Calculated properties

According to DFT-PBE, the Li2CrO3 (001) surface [#15] (7.0 Å film) has an EA of 3.54 eV.
According to PBE+D3(BJ), a neutral Sb-on-As antisite in Al2AsSb [P-4m2] (32-atom cell) has a calculated largest Eg near the Fermi energy of 1.077 eV and a calculated E_LUMO − E_HOMO of 1.077 eV.
According to PBE+D4, a neutral P-site vacancy in Al2NP [#160] (28-atom cell) has a cell spin magnetic moment of 0.997 μ_B and a largest atomic spin magnetic moment of 0.576 μ_B.
According to DFT-PBE, SnPb5Ge6Si8 [#6] has a density of 5.511 g/cm3, an average nearest-neighbor distance ⟨dNN⟩ of 2.534 angstrom, an a of 7.356 angstrom, a length of lattice vector b of 4.282 angstrom, a cell length c of 17.52 angstrom and a cell angle beta (conventional cell) of 97.77 deg.
According to r2SCAN+rVV10, ordered Ta0.6Nb0.4 [#12] has a N(E) within ~0.2 eV of EF of 1.236 states/eV per atom.
At the MACE-MPA-0 (machine-learned potential) level, a Si-on-Sc substitution in ScAl2N3 [#186] (1 in 6) shows a substitution energy E_sub of 0.34 eV.
According to DFT-PBE, the NiAs-type IrSn (11-20) surface (6.1 Å film) (remark: doubtful) has a N(E) within ~0.2 eV of EF of 0.797 states/eV per atom.
At the DFT-r2SCAN level, a Ga-on-Sn substitution (site 1 of 2) in MgZnSn4O10 [#38] (1 in 12) (remark: doubtful) shows a cell spin magnetic moment of 1 μ_B.
At the DFT-PBEsol level, an Al-on-Si substitution in Pd6GeSi2 [#157] (1 in 6) shows a substitution energy E_sub of -0.26 eV.
According to DFT-PBEsol, the (11-20) surface of ZnSiN2 [R-3m] (8.5 Å film) has an average nearest-neighbor distance ⟨dNN⟩ of 1.844 angstrom, a slab thickness d between the centres of the outermost atoms of 7.770 angstrom and a separation of the closest pair of atoms of 1.729 angstrom.
According to DFT-PBE, the B2 FeRh (110) surface [#221] (4.3 Å film) has a net magnetization of 2.17 Bohr magnetons per atom.
At the PET-MAD-S 1.6 (machine-learned potential) level, a neutral Sb-on-As antisite in In2SbAs [P-4m2] (32-atom cell, from the pure elements) shows a formation energy E_f of 0.31 eV.
According to HSE06@PBE, a nanosheet of AsSbSeTe2 [#160] (2 layers) (remark: doubtful) has a VBM depth below vacuum of 4.82 eV.
At the PET-OMAD-S (machine-learned potential) level, PbCdTe2 [R-3m] shows a bulk modulus B0 of 46 GPa.
According to DFT-PBEsol, the (0001) facet of gray antimony (Sb) (3.7 Å film) has a VBM depth below vacuum of 5.11 eV.
At the DFT-r2SCAN level, the η-Hf3N2 (11-20) surface (11.2 Å film) shows a N(E) within ~0.2 eV of EF of 0.412 states/eV per atom.
According to DFT-PBE, a Cl-on-O substitution in CuO [#131] (under +1% of biaxial strain in the (001) plane, 12.5% Cl) has a N(E) within ~0.4 eV of EF of 0.611 states/eV per atom.
At the DFT-r2SCAN level, Ti4CN3 [#166] shows an a of 3.013 angstrom and a cell length c of 29.56 angstrom.
At the DFT-PBEsol level, PtCoO2 delafossite shows an a of 2.809 angstrom, a cell length c of 17.72 angstrom, a density of 11.77 g/cm3, an average nearest-neighbor distance ⟨dNN⟩ of 1.912 angstrom and a separation of the closest pair of atoms of 1.887 angstrom. Experimentally, it has a = 2.82, c = 17.8 Å (delafossite).
At the DFT-PBE level, the cubic PdSe2 (001) surface (12.4 Å film) shows an average nearest-neighbor distance ⟨dNN⟩ of 2.478 angstrom, a slab thickness d between the centres of the outermost atoms of 11.05 angstrom and a separation of the closest pair of atoms of 2.409 angstrom.
At the DFT-r2SCAN level, the (100) surface of Pt2GeSi [Pmma] (4.9 Å film) shows an average nearest-neighbor distance ⟨dNN⟩ of 2.442 angstrom, a slab thickness d between the centres of the outermost atoms of 2.610 angstrom and a separation of the closest pair of atoms of 2.428 angstrom.
According to DFT-r2SCAN, the (11-20) surface of YSi2 [P6/mmm] (10.2 Å film) has a workfunction of 3.84 eV. In the lab, YSi2 (phase not stated) shows a work function of 3.26 eV.
According to DFT-r2SCAN, a neutral O-site vacancy in spinel CdGa2O4 [#227] (28-atom cell) has a mean outward displacement of first-shell atoms from the defect site of -0.101 angstrom and a largest displacement of a host atom of 0.558 angstrom.
According to DFT-PBE, the TaAg3 (111) surface [#221] (7.2 Å film) has an average nearest-neighbor distance ⟨dNN⟩ of 2.875 angstrom, a slab thickness d between the centres of the outermost atoms of 4.723 angstrom and a separation of the closest pair of atoms of 2.826 angstrom.